Computed values

compound & symmetry & case & method & remark & result & measured \\
\hline
rock-salt MgO & - & (110) slab, 4.5 Å thick layer & RPBE+D3 & - & electron affinity 2.93 eV & MgO (Fm-3m): electron affinity 1 eV \\
ordered Hg$_{0.5}$Zn$_{0.5}$O & Cmmm & (110) slab, 6.1 Å thick layer & PBE+D4 & - & electron affinity 5.35 eV & - \\
alpha-BeCl$_{2}$ & - & - & PBE+D3(BJ) & - & lattice constant a 5.202 Å; lattice constant b 9.826 Å; lattice constant c 5.188 Å; density 2.002 g/cm³; mean distance to the nearest neighbour 2.026 Å; mean distance from Cl to its 2 nearest neighbours 2.026 Å & a = 5.285, b = 9.807, c = 5.227 Å (diffraction, on the paper's own axes), density 1.9 g/cm³ (orthorhombic) \\
Cd2HgS3 & P3m1 & Cu substituting for Hg, 1 in 4 & HSE06 hybrid DFT & - & computed widest gap near the Fermi level 1.202 eV; computed gap between filled and empty levels 0.000 eV & - \\
CuZnS$_{4}$ & P2$_{1}$/c & - & PET-OMat-S (machine-learned potential) & - & volume 17.2 Å³/atom & - \\
W$_{2}$Ga$_{5}$ & P4/mbm & - & DFT (PBE) & - & density of states within about 0.4 eV of the Fermi level 0.419 states/eV per atom & - \\
VP$_{2}$O$_{7}$ & P2$_{1}$ & - & PBE+U & - & largest spin moment on one atom 1.015 μB & - \\
PdSeS & Pca2$_{1}$ & (100) slab, 5.8 Å thick layer & DFT (PBEsol) & - & surface energy 0.46 J/m2 & - \\
Nb$_{3}$SnS$_{8}$ & - & atomically thin sheet & DFT (PBEsol) & - & density of states within about 0.4 eV of the Fermi level 0.465 states/eV per atom & - \\
cubic ZnSe & - & (110) slab, 9.8 Å thick layer & revPBE & - & computed smallest direct gap 2.055 eV & bulk ZnSe (F-43m): band gap 2.67 eV (300 K, direct) \\
LaAuO$_{2}$ & R$\bar{3}$m & - & DFT (PBE) & - & lattice constant a 3.901 Å; lattice constant c 18.00 Å; density 7.724 g/cm³; mean distance to the nearest neighbour 2.132 Å & - \\
ordered InSb$_{0.5}$As$_{0.5}$ & P$\bar{4}$m2 & - & HSE06 hybrid DFT & doubtful: it includes the strain energy of another functional's geometry & energy of mixing from InAs and InSb in the F-43m structure 21.91 meV/atom & - \\